* A15 Mo3Si in Pm-3n, -3% biaxial strain in the (110) plane, other dimensions held: DFT (PBEsol) computed band gap 0.00 eV [experiment: unstrained Mo3Si (Pm-3n): band gap = 0 eV (a metal, no gap)]
* HfZrAs3Se in P4mm: DFT (LDA) (remark: without LO-TO splitting) highest zone-center phonon 242 cm-1
* alpha-NaFeO2-type SrHfN2 in R-3m: PET-OMat-S (machine-learned potential) (remark: without LO-TO splitting) highest zone-center phonon 589 cm-1
* Li2TaNbO6 in C2, -0.5% uniaxial strain along [010]: SevenNet-l3i5+D3(BJ) (machine-learned potential) energy relative to the unstrained cell 0.141 meV/atom, uniaxial stress, positive in tension -0.768 GPa
* MoNi2Al in Fm-3m: DFT (PBE) volume 12.9 Å³/atom
* Hf4ZrN5 in Immm, +0.5% biaxial strain in the (001) plane: PET-OMAD-S (machine-learned potential) energy relative to the unstrained cell 0.939 meV/atom, mean in-plane stress, positive in tension 2.603 GPa
* Sc2O3 in R3m, -1.2% uniaxial strain along [11-20]: DFT (PBEsol) lattice constant a 3.395 Å, lattice constant c 18.27 Å, density 3.805 g/cm³, mean distance to the nearest neighbour 2.038 Å, shortest distance from Sc to its first shell of neighbours 1.960 Å, longest distance from Sc to its first shell of neighbours 2.270 Å [experiment: unstrained Sc2O3 (cubic, Ia-3): density = 3.905 g/cm³]
* Ga2InBP4 in Pm: DFT (PBEsol) density 4.278 g/cm³, mean distance to the nearest neighbour 2.190 Å, lattice constant a 6.244 Å, lattice constant b 3.712 Å, lattice constant c 6.514 Å, β of the conventional cell 90.13 °
* SnSiO4 in Pmn21, -1% biaxial strain in the (001) plane: vdW-DF-C09 electron effective mass 0.29 m_e
* Hf3ZrTi2N6 in P-1: DFT (PBEsol) (remark: doubtful: it relaxed to a cell whose proportions differ from the given one's by over 8%; without LO-TO splitting) highest zone-center phonon 580 cm-1
* Ba2PdO3 in Immm, +1.5% biaxial strain in the (001) plane: DFT (r2SCAN) energy relative to the unstrained cell 4.311 meV/atom, mean in-plane stress, positive in tension 2.781 GPa
* InAlPAs in Pmm2: BLYP volume 26.4 Å³/atom
* CsAuCuI3 in Ama2: WC formation energy -0.81 eV/atom
* Ge3Sn in P-3m1: DFT (PBEsol) lowest optical phonon at the zone centre (negative if imaginary) 37.48 cm⁻¹
* Sr2FeNbO6 in P4/mmm: hybrid DFT (HSE06) largest spin moment on one atom 4.248 μB
* AlB3N2As2 in P3m1: GFN1-xTB (tight binding) (remark: without LO-TO splitting) highest zone-center phonon 983 cm-1
* HgSO4 in F-43m: GW (G₀W₀@PBEsol) computed band gap 4.59 eV [experiment: HgSO4 (Pmn21): band gap = 4.13 eV (298 K, UV-Vis-NIR transmittance)]
* MoPtS4 in P-6m2: rVV10 density 6.000 g/cm³, mean distance to the nearest neighbour 2.460 Å, lattice constant a 3.321 Å, lattice constant c 12.15 Å, mean distance from the S site to its 3 nearest neighbours 2.460 Å
* Co2Pd2Ni in R3m: EAM (force field) lowest optical phonon at the zone centre (negative if imaginary) 63.14 cm⁻¹
* GaAl2B3N6 in Cm: DFT (PBEsol) volume 8.2 Å³/atom
* SiGe in Cm: DFT (PBE) volume 21.9 Å³/atom
* PdNi3 in R-3m, no spin: DFT (PBE) energy relative to the ferromagnetic start 66.04 meV per Ni atom
* GaAlN2 in P3m1, +1.5% biaxial strain in the (0001) plane, other dimensions held: DFT (PBE) mean distance to the nearest neighbour 1.940 Å, shortest distance from Al to its first shell of neighbours 1.921 Å, longest distance from Al to its first shell of neighbours 1.944 Å
* InGa2AlO6 in R3, -0.75% uniaxial strain along [1-100]: SevenNet-0 (machine-learned potential) energy relative to the unstrained cell 0.413 meV/atom, uniaxial stress, positive in tension -1.680 GPa